Mg₂Cu₄SnSi (space group P3̄m1), periodic 2/2 multilayer by MACE-MPA-0 (machine-learned potential) => formation energy -0.1 eV/atom
Bi₂S₃ (bismuth sulfide), 2D form, bilayer, 0° twist, S atop S by r2SCAN+D3(BJ) => binding energy of the two layers 0.173 J/m²
CrNiAs (space group Pmm2) by GGA-PBEsol => density of states within about 0.4 eV of the Fermi level 0.925 states/eV per atom, spin polarisation near the Fermi level 9.29 %, largest spin moment on one atom 2.462 μB; vs experiment: CrNiAs (P-62m): ordered moment = 1.25 μB (powder, for Cr, neutron diffraction)
Ta₃CN₂ (space group P6̄m2) by LDA => formation energy -1.3 eV/atom
GeSb₂Se₄, 2D form, 2L, parallel, top-layer Se over bottom-layer Ge by LDA (remark: doubtful) => work function 5.7 eV
Hf₂Ti₂CN (space group P2), periodic 2/2 multilayer by MACE-MPA-0 (machine-learned potential) => formation energy -0.9 eV/atom
SnO2, sheet by r2SCAN+D3(BJ) => electron affinity 5.5 eV
NbWS₂Se₂ (space group Pm), periodic 1/1 multilayer by PBE+D3(BJ) => density 7.220 g/cm³, mean distance to the nearest neighbour 2.472 Å, lattice constant a 5.705 Å, lattice constant b 3.289 Å, lattice constant c 12.40 Å, β of the conventional cell 99.54 °
MoSeTe, sheet by PBE+D3(BJ) (remark: doubtful) => electron affinity 3.4 eV
LaTeF (space group P6₃mc) by PET-MAD-S 1.6 (machine-learned potential) => formation energy -2.9 eV/atom
CdZnSeTe (space group P3m1) by GGA-PBEsol => lattice constant a 4.282 Å, lattice constant c 7.025 Å, density 5.723 g/cm³, mean distance to the nearest neighbour 2.536 Å, mean distance from Te to its 4 nearest neighbours 2.667 Å
MoSe₂ (molybdenum diselenide), 2D form by HSE06@PBE => electron affinity 3.4 eV